Calculated properties

Crystal, Space group, Case, Functional, Remark, Result, measured
Tl₃SCl, C2/m, -, r2SCAN+rVV10, -, lowest Γ-point phonon frequency excluding acoustic modes (imaginary reported as negative) 19.23 cm^-1, -
WFe₄, I4/mmm, -, HISS, doubtful: it relaxed to a cell whose proportions differ from the given one's by over 8%, calculated energy band gap 0.00 eV, -
CaAl2C2, P-3m1, -, HSE, -, calculated energy band gap 1.59 eV, -
V₂TaCrNb₂C₆, C2, -, MACE-MPA-0 (machine-learned potential), not the ground state, Debye temperature from elastic wave velocities 646.4 K, -
Ta₂VN₃, P-62c, -, HSE03+SOC, -, calculated energy band gap 0.00 eV, -
TiGeO₄, P2/c, -, DD-PBE0, -, calculated smallest valence-to-conduction band gap at the same k-point 4.316 eV, -
Sn₂Cd₃SSe₄, R3m, on the lattice of Sn2Ge3SSe4, PET-OMat-S (machine-learned potential), without LO-TO splitting, highest phonon wavenumber at q = 0 (without LO–TO splitting) 185 cm^-1, -
TiWS2Te2, P3m1, -, rev-vdW-DF2, -, electronic density of states near the Fermi level (within about 0.2 eV) 0.415 states/eV per atom, -
Nb₇Cr, Cmmm, -, GGA-PBEsol, -, electronic density of states near the Fermi level (within about 0.2 eV) 1.310 states/eV per atom; modulus of rigidity (Hill average) 21.15 GPa; Hill-averaged Young's modulus 61.16 GPa; νH 0.446; aggregate compressional wave velocity VP 4.977 km/s; transverse sound velocity vt of the polycrystalline aggregate 1.558 km/s, -
HfPt₃, Pm-3m, on the lattice of TiPt3, rSCAN, -, electronic density of states near the Fermi level (within about 0.2 eV) 0.063 states/eV per atom, -
In8NP7, P-4m2, -, HSE12, -, calculated energy band gap 0.95 eV, -
1T-SnSe2, P-3m1, -, PET-OMat-S+D3(BJ) (machine-learned potential), -, atomic volume 25.7 A^3/atom, volume = 25.73 Å³/atom (diffraction)